DFT results

We ran GGA-PBE on a neutral Pd vacancy (12-fold site) in Pd5CdSe (P4/mmm) (28-atom cell) and found that its average outward breathing displacement of the defect's nearest neighbours is -0.018 Å and its largest displacement magnitude among host-lattice atoms is 0.073 Å.
We ran PET-OMAD-S (machine-learned potential) on the (11-20) surface of B2NP (P3m1) (5.8 Å film) and found that its E_surf is -0.07 J/m2.
When ordered KCl0.6Br0.4 (#12) is calculated with PET-OMat-S (machine-learned potential), the E_form is -2.01 eV/atom.
When GaSe (P-6m2) is measured, the ionisation energy is 5.4 eV (ultraviolet photoemission in ultrahigh vacuum). When a (11-20) slab of gallium selenide (GaSe) (#194) (7.7 Å thick film) is calculated with GGA-PBE, the ionization potential (IP) is 5.00 eV.
When Ag_Si in GeSi2O6 (#5) (substitution level 1/8) is calculated with GGA-PBE, the net spin magnetisation per cell is 1 Bohr magnetons and the largest single-site spin moment (m_max) is 0.205 Bohr magnetons.
When a (0 1 0) slab of ordered NbAs0.5P0.5 (#44) (8.5 Å thick film) is calculated with SCAN, the work function is 4.65 eV.
We ran DFT-LDA on CuGeAs (#216) and found that its average DOS within approximately ±0.4 eV of the Fermi level is 0.260 states/eV per atom.
When Sc10InGaN12 (#12) is calculated with GGA-PBE, the CBM effective mass is 0.26 m₀.
We ran EAM (force field) on CoNiPt2 (#139) and found that its V/N is 12.8 Å³/atom.
We ran DFT-LDA on the (010) surface of In2Ga2P3Bi (Cm) (10.2 Å film) and found that its calculated bandgap energy is 0.63 eV.
We ran rev-vdW-DF2 on V_N^{×} in silver nitrite (AgNO2) (#44) (supercell size: 32 atoms, reference: pure elements) and found that its E_f is 1.25 eV.
We ran SCAN on a (11-20) slab of ordered Cs3OI0.5Cl0.5 (#187) (8.1 Å thick film) and found that its EA is 0.71 eV.